Simulation summary

Crystal, Space group, System, experiment, Theory, Mean atomic volume [Å3/atom]
K3Sb, P63/mmc, -, volume = 42.02 Å³/atom (diffraction), DFT (PBEsol), 41.9
Zr3N2, R-3m, -, -, SevenNet-l3i5 (machine-learned potential), 14.7
cubic Cs2LiMoF6, "Fm-3m, #225", -, -, CHGNet 0.3.0+D3(BJ) (machine-learned potential), 16.7
triclinic Li6V7O14, "P-1, #2", -, -, PBE+U, 9.8
trigonal CoCuIn, "P3m1, #156", -, -, MACE-MPA-0 (machine-learned potential), 14.4
rhombohedral germanium monoselenide, -, -, GeSe (Pnma): volume = 22.91 Å³/atom (diffraction), DFT (PBE), 23.7
tetragonal Sn2SbTaO6, "P4/mmm, #123", pressure: 8 GPa, -, DFT (PBE), 13.7
Cs4BiSbCl12, P-3m1, -, -, MACE-MPA-0 (machine-learned potential), 40.6
rhombohedral HfZrC2, "R-3m, #166", (0001) plane strained biaxially by +1%, -, DFT (PBE), 13.0
rhombohedral Ge3Si3N8, "R3, #146", -3.6% uniaxial strain parallel to [0001], -, DFT (PBEsol), 10.2
tetragonal LaScGa2O6, "I-42m, #121", -, -, DFT (PBEsol), 10.9
CsHgBr3, Pm-3m, at 0.5 GPa, CsHgBr3 (Pm-3m) at ambient pressure: volume = 38.42 Å³/atom (diffraction), DFT (PBE), 36.0
tetragonal NaMgAs, "P4/nmm, #129", -, volume = 23.26 Å³/atom (diffraction), revPBE+D3(BJ), 21.6
hexagonal AuAgCu2In2, "P-6m2, #187", -, -, DFT (PBEsol), 17.1
MgZnO2, R3m, -0.8% biaxial strain in the (0001) plane, -, PET-MAD-S 1.6 (machine-learned potential), 11.7
tetragonal GaAlN2, "P4/mmm, #123", (001) plane strained biaxially by -0.8%, -, SevenNet-0 (machine-learned potential), 9.0
monoclinic W3MoTe8, "Pm, #6", pressure: 2 GPa, -, PBE+D3(BJ), 23.7
cubic barium fluoride, "Fm-3m, #225", -, volume = 19.86 Å³/atom (diffraction), r2SCAN+rVV10, 19.9
monoclinic CuZr, "Cm, #8", (010) plane strained biaxially by +3%, -, PET-OMAD-S (machine-learned potential), 17.3
orthorhombic Sn2HfTiO6, "Amm2, #38", -, -, r2SCAN meta-GGA, 13.4
alpha-gallium(III) nitride, -, -, volume = 11.52 Å³/atom (diffraction), DFT (PBEsol), 11.4
hexagonal Mo3AlC2, "P63/mmc, #194", (0001) plane strained biaxially by +2.4%, -, DFT-LDA, 12.3
Ti6AlSiC4, P-6m2, at 2 GPa, -, MACE-MPA-0 (machine-learned potential), 12.2
monoclinic HfSiO4 (hafnium orthosilicate), "P2, #3", -, HfSiO4 (I41/amd): volume = 10.73 Å³/atom (diffraction), MACE-MPA-0 (machine-learned potential), 18.7
CdZnO2, P-4m2, -1% biaxial strain in the (100) plane, -, DFT (PBE), 14.4
monoclinic PtCu5, "C2/m, #12", +1% uniaxial strain parallel to [001], -, WC, 12.1
GaAl2PAs2, Imm2, -, -, DFT (PBE), 22.6
cubic SRO, -, pressure: 5 GPa, SrRuO3 (Pnma) at ambient pressure: volume = 12.08 Å³/atom (diffraction), DFT (PBE), 12.1
SiGe, R3m, -3% biaxial strain in the (11-20) plane, -, GFN1-xTB (tight binding), 22.3
tetragonal Ba3ZrTi2O9, "P4mm, #99", (001) plane strained biaxially by +1%, -, SevenNet-l3i5 (machine-learned potential), 14.1
rhombohedral Li2MgMn3O8, "R-3m, #166", -, -, DFT (PBE), 10.1
cubic Mn3GaN (manganese gallium nitride), "Pm-3m, #221", -, volume = 11.85 Å³/atom (diffraction), AM05, 10.4